Calculated properties

At the HSE06@PBE level, ordered InSe₀.₈₇₅S₀.₁₂₅ [#156] shows a calculated E_g^dir of 0.910 eV. According to PBEsol, ScPb₂NbO₆ [#25] (+1.6% uniaxial strain along [010]) has a cell volume per atom of 13.7 Å3/atom. At the PBEsol level, Ba₂SrHf₃O₉ [#65] (remark: doubtful) shows an E_form of -3.48 eV per atom. At the r2SCAN level, Al₂InGaO₆ [#187] shows a calculated bandgap energy of 2.39 eV. According to PBEsol+U, STO [#99] (remark: doubtful) has a calculated E_g^dir of 2.617 eV. In experiments on SrTiO3 (Pm-3m), the smallest direct gap is 3.85 eV (spectroscopic ellipsometry at room temperature). According to HSE06, beta-trilithium phosphate (at 3 GPa) has a calculated bandgap energy of 8.20 eV. Experiment gives Li3PO4 (Pnma) at ambient pressure an optical gap of 8.37 eV (single crystal, 78 K, optical absorption edge at K = 100 cm-1). According to GFN1-xTB (tight binding), ordered Ge₀.₃₇₅Si₀.₆₂₅ [#25] (+3% biaxial strain in the (001) plane) (remark: without LO-TO splitting) has a highest-frequency Γ mode without LO–TO splitting of 413 cm⁻¹. According to PBE, Mg₂ZnGe [#63] has an E_form of -0.09 eV per atom.